First-principles data

PET-OMat-S (machine-learned potential) predicts that EuInAlGe2 (space group P3m1) has a lowest optical phonon at the zone centre (negative if imaginary) of 65.62 cm⁻¹. PBEsol gives platinum selenide (Pt3Se2) (space group R32) a density of states within about 0.2 eV of the Fermi level of 0.363 states/eV per atom, a shear modulus (Hill average) of 28.45 GPa, a Young's modulus (Hill average) of 79.89 GPa, an elastic constant C11 of 200.5 GPa, an elastic constant C12 of 132.4 GPa and an elastic constant C13 of 89.88 GPa. PBEsol0+SOC predicts that ordered Cd0.5Zn0.5Se0.25Te0.75 (space group R3m) has a calculated band gap of 1.33 eV. r2SCAN+rVV10 gives magnesium lanthanum bismuth oxide (Mg2LaBiO6) (space group R-3) a mean electron effective mass of 0.59 electron masses. evGW@r2SCAN predicts that cesium scandium sulfide (CsScS2) (space group C2/c) has a calculated smallest direct gap of 5.824 eV. EAM (force field) predicts that CuAl5 intermetallic (space group P2/m) has a lowest optical phonon at the zone centre (negative if imaginary) of 98.01 cm⁻¹. Measurements on Zn3Ta2O8 (C2/c) find a volume of 12.26 Å³/atom (diffraction). HSE06 gives zinc tantalum oxide (Zn3Ta2O8) (space group Cmce) a volume of 12.3 Å³ per atom. PET-OMat-S (machine-learned potential) predicts that Fe4CoSn intermetallic (space group P4/mmm) has a volume of 12.8 Å³ per atom. r2SCAN predicts that ordered Mg0.25Cd0.75O (space group P-4m2) has a formation energy of -1.59 eV per atom. PBEsol gives chromium molybdenum vanadium nitride (Cr2MoVN4) (space group P3m1) (+0.8% (0001) biaxial strain) (remark: without LO-TO splitting) a highest zone-center phonon frequency of 633 cm⁻¹. r2SCAN gives KC2N2Br (space group C2/m) a volume of 23.6 Å³ per atom. WC gives YTi2N3 (space group P-3m1) a density of states within about 0.2 eV of the Fermi level of 0.346 states/eV per atom. LDA predicts that Sc4SbTe4 (space group C2/m) (-2% strain applied along the [001] axis) has a volume of 25.5 Å³ per atom. vdW-DF-cx predicts that calcium scandium titanium oxide (CaSc2TiO6) (space group R3) (remark: doubtful: it includes the strain energy of another functional's geometry) has a formation energy of -3.60 eV per atom. HSE12s predicts that Au3InAl2 (space group P4/mmm) has a volume of 18.1 Å³ per atom. PET-OMat-S (machine-learned potential) gives Ba4ZnCd (space group Cmmm) (-3% biaxial strain in the (001) plane) a volume of 43.7 Å³ per atom. r2SCAN gives Sn2AsS (space group R-3m) (-3.6% uniaxial strain along [11-20]) (remark: doubtful) an energy relative to the unstrained cell of 5.182 meV/atom. r2SCAN gives LaLuCu2O2Te2 (space group P4mm) a lattice constant a of 4.044 Å, a lattice constant c of 9.409 Å, a density of 7.859 g/cm³ and a mean distance to the nearest neighbour of 2.459 Å. LDA gives CdAgCu intermetallic (space group I4mm) a density of states within about 0.2 eV of the Fermi level of 0.275 states/eV per atom and a mean Fermi velocity of 12.36 10⁵ m/s. HSE06 predicts that Fr2AgScBr2Cl4 (space group I4/mmm) has a calculated smallest direct gap of 4.625 eV. HSE06 gives silver manganese lead telluride (Ag2MnPbTe4) (space group I-42m) a density of states within about 0.2 eV of the Fermi level of 0.060 states/eV per atom, a spin polarisation near the Fermi level of 21.89 % and a largest spin moment on one atom of 4.633 μB. PET-OMAD-S (machine-learned potential) gives rubidium lead thallium bromide (RbPbTlBr6) (space group P312) (+1.5% (11-20) biaxial strain) a volume of 39.6 Å³ per atom. In experiments on GaS (phase not stated), the smallest direct gap is 3.05 eV (single crystal, 77 K). HSE06 predicts that GaS (space group Pnnm) has a calculated smallest direct gap of 2.921 eV. r2SCAN predicts that sodium platinum selenide (Na2PtSe2) (space group Cmc2_1) (uniaxially strained by +2.4% along [010], zero transverse strain) has a lowest optical phonon at the zone centre (negative if imaginary) of 19.82 cm⁻¹.